1. fcc tin: rVV10 volume per atom 29.2 A^3/atom [experiment: Sn (I41/amd): volume = 27.06 Å³/atom (298 K, diffraction)]
2. orthorhombic Pd3Zn3Al2 (Pmm2), 12 GPa: PBE volume per atom 13.6 A^3/atom
3. Zr2Nb3C2N3 (Cm), +4.5% uniaxial strain along [100]: PBEsol volume per atom 11.5 A^3/atom
4. trigonal PbAl2ZrO6 (P-3m1): SevenNet-l3i5 (machine-learned potential) volume per atom 12.6 A^3/atom
5. rhombohedral SnHfO3 (R-3), (0001) biaxial strain, ε = -4.5%: optB88-vdW volume per atom 16.9 A^3/atom
6. SrSnBr4 (P4/nmm): optB88-vdW volume per atom 30.5 A^3/atom
7. orthorhombic ordered Si0.5Ge0.5 (Pmm2): GFN1-xTB (tight binding) volume per atom 23.1 A^3/atom
8. LiInO2 (I41/amd), -3.6% biaxial strain in the (001) plane: PET-MAD-S 1.6 (machine-learned potential) volume per atom 10.9 A^3/atom